DFT results

W2NaRb3O8 (P-3m1), Se atom occupying an O lattice site (2-fold site), 1 in every 24 substituted
functional: HSE12
calculated largest E_g near the Fermi energy: 5.251 eV
calculated occupied-unoccupied gap: 5.251 eV

BiAuO2, (001) thin film, ~12 Å thick, indexed on the ordered crystal's axes
functional: MGGAC
ionisation energy: 5.0 eV

TiSi4C5 (Cm), neutral C on the Si site (site 4 of 4), 30-atom simulation cell
functional: hybrid DFT (HSE06)
calculated largest E_g near the Fermi energy: 2.196 eV
calculated occupied-unoccupied gap: 2.196 eV

TiAl4O8 (C2/m)
functional: DFT (LDA)
calculated largest E_g near the Fermi energy: 2.361 eV
calculated occupied-unoccupied gap: 2.361 eV

Ga3Zn3Zr2 (Pmmm), Tl atom occupying a Ga lattice site (next to 2 Ga, 6 Zn and 4 Zr), 1 in every 12 substituted
functional: r2SCAN+SOC
density of states N(E) averaged over approximately E_F ± 0.4 eV: 0.247 states/eV per atom

Pt3Fe2Mo (P4/mmm)
functional: DFT (PBEsol)
V/N: 14 Å3/atom

Pt4S4Se3Te (Pm), Sb atom occupying a S lattice site (site 3 of 4), 1 in every 8 substituted
functional: r2SCAN+D3(BJ)
cell length a: 6.438 Å
unit-cell edge length b: 3.723 Å
lattice constant c: 10.02 Å
⟨d⟩ from the doped site to its 3 NNs: 2.635 Å
per-atom volume change ΔV/V_0: -0.049 %

4H-SnS2, Cd atom occupying a Sn lattice site, 1 in every 18 substituted
functional: rVV10
total spin moment m_s of the cell: 2 μ_B
maximum local spin moment: 0.188 μ_B

ZnIrLa, (11-20) thin film, ~11 Å thick, outermost Ir replaced by Pt
functional: DFT (r2SCAN)
work function: 3.4 eV

(1 0 0)-oriented SnNbHf surface (I4/mmm), 6.0 Å thick layer
functional: hybrid DFT (HSE06)
density of states N(E) averaged over approximately E_F ± 0.2 eV: 0.978 states/eV per atom

ZrPdIn2 (P4/mmm), Cd substituting for In, 1 in 16
functional: DFT (r2SCAN)
cell length a: 3.231 Å
lattice constant c: 7.519 Å
⟨d⟩ from the doped site to its 13 NNs: 3.074 Å
per-atom volume change ΔV/V_0: -0.119 %

InAgMgSeS2 (Cm)
functional: SCAN
remark: doubtful: it includes the strain energy of another functional's geometry
formation energy referenced to the Cm phases of MgAgInSe3 and MgAgInS3: 11.89 meV/atom

(1 0 0)-oriented Al3B2As5 surface (I-4m2), 3.7 Å thick layer
functional: hybrid DFT (HSE06)
calculated minimum direct band gap: 2.146 eV

Zn4Cu7Ni (P-1), neutral vacant Zn site (site 2 of 2), 24-atom simulation cell
functional: DFT (LDA)
density of states N(E) averaged over approximately E_F ± 0.4 eV: 0.355 states/eV per atom

Fe7GaN2 (Fm-3m), neutral N vacancy, 40-atom cell
functional: hybrid DFT (HSE06)
remark: doubtful
total spin moment m_s of the cell: 78.27 μ_B

MoTa4, (001) thin film, t_film ≈ 8 Å, surface ∥ parent {100}_cubic
functional: TM
density of states N(E) averaged over approximately E_F ± 0.2 eV: 0.980 states/eV per atom

Rb2NiS2, (010) film, about 11 Å thick (on the ordered crystal's own axes), with Te for the outermost S
functional: DFT (r2SCAN)
electron affinity χ: 3.8 eV

Co (Fm-3m), (111) surface, 4.0 Å film
functional: DFT (r2SCAN)
density of states N(E) averaged over approximately E_F ± 0.2 eV: 0.588 states/eV per atom
spin polarisation near the Fermi level: -55.34 %
maximum local spin moment: 1.980 μ_B
orbital moment m_orb of the most strongly magnetic element: 0.086 μ_B

Ga2AlLi3O6 (Cm)
functional: DFT (r2SCAN)
mean Al–neighbor distance (4 nearest neighbors): 1.798 Å
mean Ga–neighbor distance (4 nearest neighbors): 1.892 Å

Zn3Cd2MgS6 (Cm), Hg atom occupying a Zn lattice site (site 1 of 3), 1 in every 9 substituted
functional: r2SCAN+D3(BJ)
calculated largest E_g near the Fermi energy: 2.174 eV
calculated occupied-unoccupied gap: 2.174 eV

(1 0 0)-oriented HfSr2S4 surface (Pbam), 14.6 Å thick layer
functional: DFT (PBEsol)
calculated minimum direct band gap: 1.431 eV

(11-20)-oriented RhLiRb2Br6 surface (P-3m1), 14.5 Å thick layer
functional: HISS
calculated band gap: 3.5 eV

(11-20)-oriented Sn6CuAu5 surface (P-31m), 11.2 Å thick layer
functional: optB88-vdW
density of states N(E) averaged over approximately E_F ± 0.2 eV: 0.451 states/eV per atom

Ag3BaSb2 (C2/m)
functional: PET-OMAD-S (machine-learned potential)
lowest optical phonon frequency at Γ (imaginary shown as negative): 22.54 1/cm

FeCo4Ga3 (P4/mmm), neutral Ga vacancy (8-fold site), 32-atom cell, from the pure elements
functional: DFT (r2SCAN)
ΔE_f: 2.3 eV

Ni7Si (Fm-3m), Al atom occupying a Si lattice site, 1 in every 4 substituted
functional: DFT (PBEsol)
substitution energy E_sub: 0.3 eV

La4Te3S (R-3m)
functional: BEEF-vdW
density of states N(E) averaged over approximately E_F ± 0.4 eV: 0.791 states/eV per atom

Cd2Zn2Y2Mg (C2/m)
functional: r2SCAN+D3(BJ)-ATM
calculated band gap: 0.0 eV

VWNb2S8 (Pmm2), neutral vacant S site (site 1 of 4), 24-atom simulation cell
functional: rVV10
density of states N(E) averaged over approximately E_F ± 0.4 eV: 0.566 states/eV per atom

AgInSe2 (P3m1)
functional: PET-OMat-S (machine-learned potential)
V/N: 29 Å3/atom
experimental value: AgInSe2 (I-42d): volume 27.00 Å³/atom (diffraction)

wurtzite BeO (P6_3mc)
functional: MS2
V/N: 7 Å3/atom
experimental value: volume 6.90 Å³/atom (diffraction)

(0 0 1)-oriented ε-Ti2N surface (P4_2/mnm), 7.5 Å thick layer
functional: DFT (LDA)
work function: 3.4 eV